DFT results

crystal & space group & system & functional & remark & result & measured \\
\hline
Sn2Ge2SSe3 & Pm, No. 6 & 2D sheet, 2-layer-thick film & HSE06@PBE & doubtful & ionization potential 5.02 eV & - \\
Li3Sb & P63/mmc & (11-20) surface, 6.8 Å film & LDA & - & surface energy per unit area 0.70 J/m2 & - \\
Sb4SeTe5 & C2/m, No. 12 & 2D sheet, 2-layer-thick film & HSE06@PBE & - & ionization potential 4.88 eV & - \\
Ni2AlBi(1 0 0) surface & Pmn21, No. 31 & thickness t = 7.9 Å & LDA & - & mean nearest-neighbour distance 2.432 Å; slab thickness between the outermost nuclei 6.346 Å; min. internuclear distance 2.336 Å & - \\
α-SnSe & - & 2D sheet, 3-layer-thick film & HSE06@PBE & - & calculated band-gap energy 1.17 eV & SnSe (alpha phase monolayer, staggered black-phosphorus type, Pnma): band gap 2.12 eV (monolayer, film, 4.2 K, scanning tunneling spectroscopy) \\
Ga3AlAs4 & P-42m & Fe substituting for Ga (site 2 of 2), under -1.2% of biaxial strain in the (001) plane, 1 in 12 & WC & - & substitution energy E_sub 1.89 eV & - \\
LaSi2NbO8 & I-4m2 & - & LDA & doubtful & hole eff. mass (directional harmonic avg.) 1.201 m_0 & - \\
B2 RuAl & Pm-3m & neutral Al-on-Ru antisite, 32-atom cell & TPSS & - & density of states within about 0.4 eV of the Fermi energy 0.619 states/eV per atom & - \\
MgZnO2 & Pm, No. 6 & point defect Sb_Mg (site 3 of 3), site fraction 1/6 & revTPSS & doubtful: it includes the strain energy of another functional's geometry & substitution energy E_sub 5.32 eV & - \\
CrNbO4(1 0 0) surface & I-4m2, No. 119 & thickness t = 5.8 Å & r2SCAN & - & surface energy per unit area 1.26 J/m2 & - \\
D019 Zr3Al(0001) surface & - & thickness t = 10.0 Å & PBEsol & - & vacuum work function 4.09 eV & - \\
rocksalt TiN(0 0 1) surface & - & thickness t = 12.6 Å & PBE & doubtful: it includes the strain energy of another functional's geometry & surface energy per unit area 1.13 J/m2 & - \\
Ga2AlPAs2(11-20) surface & P3m1, No. 156 & thickness t = 7.9 Å & PBEsol+D3 & - & ionization potential 5.18 eV & - \\
MgV2O6(0 1 0) surface & C2/m, No. 12 & thickness t = 6.9 Å & HSEsol & - & ionization potential 8.82 eV & - \\
ZnSiCS & R3m, No. 160 & - & PET-OMat-S (machine-learned potential) & - & G_VRH 87.38 GPa; isotropic Young's modulus in the Voigt–Reuss–Hill (VRH) scheme 212.4 GPa; elastic stiffness c11 249.1 GPa; elastic stiffness c12 54.66 GPa; elastic stiffness c13 48.80 GPa; elastic stiffness c33 324.2 GPa & - \\
edgarbaileyite (Hg6Si2O7) & - & 2D sheet, 2-layer-thick film & PBE+D3(BJ) & - & electron affinity χ 4.09 eV & - \\
HfZr2N3 & P21/m, No. 11 & point defect V_N (q = 0) (next to 3 Hf and 3 Zr), cell size N_atoms = 24 & PBEsol & - & mean outward NN displacement Δr around the defect 0.051 Å; maximum host-atom displacement 0.075 Å & - \\
pyrite-type NiS2 & - & - & LDA & doubtful: it includes the strain energy of another functional's geometry & formation energy from the elements -0.50 eV/atom & formation enthalpy -131.4 kJ/mol (298 K) \\
Y5Pb3 & P63/mcm, No. 193 & point defect H_i (q = 0), Pb-rich limit, 32-atom supercell & r2SCAN & - & defect formation enthalpy ΔHf -0.65 eV & - \\
ZnPtAs2 & R3m & - & SevenNet-l3i5 (machine-learned potential) & doubtful: it relaxed to a cell whose proportions differ from the given one's by over 8% & average volume per atom 22.6 Å³/atom & - \\
HfTaSe3Te & Pm, No. 6 & point defect V_Se (q = 0) (site 5 of 6), 24-atom cell, chemical potentials of the pure elements & MACE-MPA-0 (machine-learned potential) & doubtful: it includes the strain energy of another functional's geometry & defect formation enthalpy ΔHf 2.61 eV & - \\
hexagonal ReB2 & P63/mmc, No. 194 & point defect P_B, dopant: P, 6.25% & r2SCAN & - & density of states within about 0.4 eV of the Fermi energy 0.154 states/eV per atom & - \\
SnPt2S3Se3 & Cm, No. 8 & 2D sheet, 1L nanosheet & MACE-MPA-0+D3(BJ) (machine-learned potential) & - & energy of cleavage 0.54 J/m2 & - \\
La3ThZn2 & Fmm2, No. 42 & - & r2SCAN & - & density 7.707 g/cm^3; mean nearest-neighbour distance 3.057 Å; lattice parameter a 5.149 Å; cell parameter along the b axis 11.41 Å; unit-cell parameter c 11.43 Å; mean nearest-neighbour (NN) distance of thorium for a coordination number of 15 3.674 Å & - \\